Crystal & Space group & Case & Theory & Remark & Result & observed \\
\hline
monoclinic NiWO$_4$ & - & substitutional aluminum impurity at the nickel site (Al$_{\mathrm{Ni}}$), substitution level 1/4 & HSE06 & not the ground state & computed maximum gap around the Fermi energy 3.042 eV; computed energy gap between occupied and unoccupied states 0.000 eV; M$_{tot}$ per cell 5 μ_B; maximum atom-resolved spin moment 1.693 μ_B & NiWO4 (P2/c): optical gap = 3.0 eV (from a Tauc plot that assumes an indirect gap, at room temperature, by optical absorption, on a platelet of compacted powder) \\
TiPtNi$_3$Al$_5$ & P1 & neutral vacancy on the nickel sublattice (V$_{\mathrm{Ni}}$) (next to 8 Al and 4 Ni), supercell size: 30 atoms, reference: pure elements & BEEF-vdW & doubtful: it includes the strain energy of another functional's geometry & ΔE$_f$ 1.32 eV & - \\